Simulation summary

DFT-r2SCAN gives LaBeAlSi2 (P3m1) a formation energy per atom of -0.32 eV per atom.
DFT-r2SCAN predicts that Pd4Cu3In (Im-3m) has a formation energy per atom of -0.28 eV per atom.
DFT-r2SCAN gives Y2Ge2NH (R3m) a formation energy per atom of -1.01 eV per atom.
DFT-r2SCAN predicts that KBeB3N4 (P-6m2) has a formation energy per atom of -1.23 eV per atom.
vdW-DF-cx gives antifluorite K2O (Fm-3m) a formation energy per atom of -1.13 eV per atom. As measured, it has a formation enthalpy of -361.5 kJ/mol (constant-enthalpy free-energy fit from 298 K).
DFT-r2SCAN gives H2B2P2O9 (C2) a formation energy per atom of -2.16 eV per atom.
DFT-r2SCAN predicts that Ga3Si5P2 (R-3m) (no spin) has a formation energy per atom of -0.18 eV per atom.
r2SCAN+rVV10 gives VO2F·H2O (Cm) a formation energy per atom of -1.94 eV per atom.
r2SCAN+rVV10 gives Na3SnSb3Te7 (R3) a formation energy per atom of -0.50 eV per atom.
DFT-r2SCAN predicts that Rb2YbBeI6 (Cmc21) has a formation energy per atom of -1.39 eV per atom.
DFT-r2SCAN predicts that LiLuO2 (I41/amd) has a formation energy per atom of -3.16 eV per atom.
DFT-r2SCAN gives KB4N4 (P-6m2) a formation energy per atom of -1.19 eV per atom.
r2SCAN+rVV10 gives BaCu2Si (P63/mmc) a formation energy per atom of -0.29 eV per atom.
DFT-PBEsol predicts that SrInN (P4/nmm) has a formation energy per atom of -0.53 eV per atom.
r2SCAN+rVV10 predicts that CuAu-ordered CuInS2 (P-4m2) has a formation energy per atom of -0.63 eV per atom. When CuInS2 (I-42d) is measured, the formation enthalpy is -222 kJ/mol (give or take 0.034, from 902 to 1,110 K, by Knudsen-cell mass spectrometry).
DFT-r2SCAN gives Na2CaTa2O7 (I4/mmm) a formation energy per atom of -2.92 eV per atom.